Compound	Space group	System	Method	Remark	Result	measured
SrPbSn2O6	R3	+1.6% uniaxial strain along [0001], other dimensions held	DFT-HSE06	-	calculated minimum direct energy gap 3.919 eV	-
Mg8SeSTe6	Pm	-2% uniaxial strain along [010]	PET-MAD-S 1.6+D3(BJ) (machine-learned potential)	-	ΔE vs. the undeformed cell 1.610 meV atom⁻¹; uniaxial normal stress (compression negative) -0.846 GPa	-
rhombohedral Al6GaP2As5	R3m	-	SCAN+rVV10	-	electron effective mass 0.33 m₀	-
TaPt2	Cmcm	-0.75% uniaxial strain along [100]	DFT-PBEsol	without LO-TO splitting	highest optical phonon frequency at Γ 183 cm⁻¹	-
AsN	Cm	-	r²SCAN+D3(BJ)	-	average volume per atom 23.3 A^3/atom	-
NaInTiF6	P312	-	HISS	-	calculated energy band gap 4.52 eV	-
trigonal Al3NPAs	P3m1	(11-20) plane strained biaxially by +1%	DFT-PBEsol	-	calculated energy band gap 0.00 eV	-
trigonal PtRbO6I	P312	(11-20) plane strained biaxially by -1.6%	DFT-PBEsol	-	average volume per atom 16.2 A^3/atom	-
Al2In2NAsSb2	Fmm2	-	DFT (LDA)	-	density of states N(E) averaged over approximately E_F ± 0.2 eV 0.100 states/eV per atom	-
monoclinic CoAsS4	C2/m	-	vdW-DF2	-	average volume per atom 20.8 A^3/atom	-
K2CaCd2Te4	C2/m	-	DFT-HSE06	doubtful: it includes the strain energy of another functional's geometry	enthalpy of formation -1.09 eV/atom	-
cubic AuNi4Sc	F-43m	-	PET-MAD-S 1.6 (machine-learned potential)	-	frequency of the lowest Γ-point optical mode (negative values denote imaginary frequencies) 118.7 cm⁻¹	-
K2AgSb	Cmcm	-0.75% uniaxial strain along [100]	DFT-r2SCAN	-	longest Sb bond length in the first coordination shell 2.703 angstrom; ⟨ε_⊥⟩ 0.104 %	-
solid hydrogen peroxide (HO)	P41212	+2.4% biaxial strain in the (110) plane	rVV10	doubtful: two programs disagree under rVV10	average volume per atom 7.8 A^3/atom	unstrained HO (P41212): volume = 8.24 Å³/atom (diffraction)
In5P2As3	Cm	-	DFT-r2SCAN	-	electron effective mass 0.03 m₀	-
tetragonal YNa2Ba	P4/mmm	-	DFT-HSE06	doubtful: it relaxed to a cell whose proportions differ from the given one's by over 8%	enthalpy of formation 0.28 eV/atom	-
tetragonal Al3Cu2Ta	P4/mmm	-	DFT-r2SCAN	-	bulk resistivity × MFP, c direction 15.73 10⁻¹⁶ Ω m²	-
MgCuF4	P21/c	-	SevenNet-l3i5 (machine-learned potential)	-	bulk modulus B_0 77 GPa	-
orthorhombic ordered Rh2Ga0.5Al0.5Sn	Pmmm	-	DFT-PBEsol	-	Debye temperature from elastic constants 327.3 K	-
orthorhombic HfZr2N	Immm	-	DFT-HSE06	-	density of states N(E) averaged over approximately E_F ± 0.2 eV 0.373 states/eV per atom; average Fermi velocity 4.874 10⁵ m/s	-
monoclinic CdN6	C2	-	PET-MAD-S 1.6 (machine-learned potential)	-	average volume per atom 14.0 A^3/atom	-
tetragonal MgSrSi	P4_2/mmc	-	rSCAN	doubtful: it includes the strain energy of another functional's geometry	enthalpy of formation -0.14 eV/atom	-
tetragonal ZrHfN2O	I4mm	-	DFT-r2SCAN	-	VRH shear modulus G 43.03 GPa; VRH-averaged elastic modulus E 118.8 GPa; c11 203.6 GPa; c12 141.6 GPa; c13 131.6 GPa	-
monoclinic LiO2Cl	C2/c	-	DFT-PBEsol	-	ε(0) 8.3	-